DFT results

DFT (PBEsol) gives orthorhombic Y$_{2}$Si$_{3}$ in No. 43 (remark: without LO-TO splitting) a top optical phonon of 339 cm⁻¹. rigid-ion Morse (force field) predicts that tetragonal ZrSnO$_{4}$ in No. 119 (+0.8% biaxial strain in the (001) plane) has an energy relative to the unstrained cell of 2.342 meV/atom and a mean in-plane stress, positive in tension of 3.368 GPa. PET-OMAD-S (machine-learned potential) predicts that rhombohedral MgB$_{2}$GeO$_{6}$ in No. 148 has a volume of 8.7 Å³ per atom. rev-vdW-DF2 gives monoclinic InAu$_{2}$Sb in No. 6 (+0.75% uniaxial strain along [010]) a volume of 22.6 Å³ per atom. vdW-DF-cx gives ZnCd2Ge3As6 in C2 (remark: doubtful: it includes the strain energy of another functional's geometry) an energy of mixing from ZnGeAs2 and CdGeAs2 in the P-4m2 structure of 5.559 meV/atom. r2SCAN meta-GGA predicts that monoclinic In$_{3}$GaAsSb$_{3}$ in No. 6 has a volume of 31.9 Å³ per atom. vdW-DF predicts that Ba2SrMgO in P4/mmm (remark: doubtful: the cell and its end members may not have kept one structure) has an energy of mixing from Ba3MgO and Sr3MgO in the Pm-3m structure of -9.987 meV/atom. Experimentally, unstrained RbIO3 (R3m) has a band gap of 4.0 eV (powder). DD-r2SCANH predicts that rhombohedral RbIO$_{3}$ in No. 160 (on the lattice of CsIO3) has a calculated band gap of 6.31 eV. In experiments on unstrained SiC (24-layer polytype, R3m), the volume is 10.37 Å³/atom (diffraction). DFT (PBEsol) predicts that 4H-SiC in P63mc (-0.5% biaxial strain in the (11-20) plane) has a volume of 10.3 Å³ per atom. DFT (PBEsol) gives Ga7AsSb6 in R3m an elastic Debye temperature of 261.6 K. DFT (PBEsol) predicts that monoclinic Sc$_{2}$HfO$_{5}$ in No. 15 (remark: doubtful) has a hole mass (harmonic mean over directions) of 2.041 m_e. DFT (PBEsol) predicts that tetragonal Tl$_{2}$NiBr$_{5}$ in No. 107 has a volume of 30.0 Å³ per atom.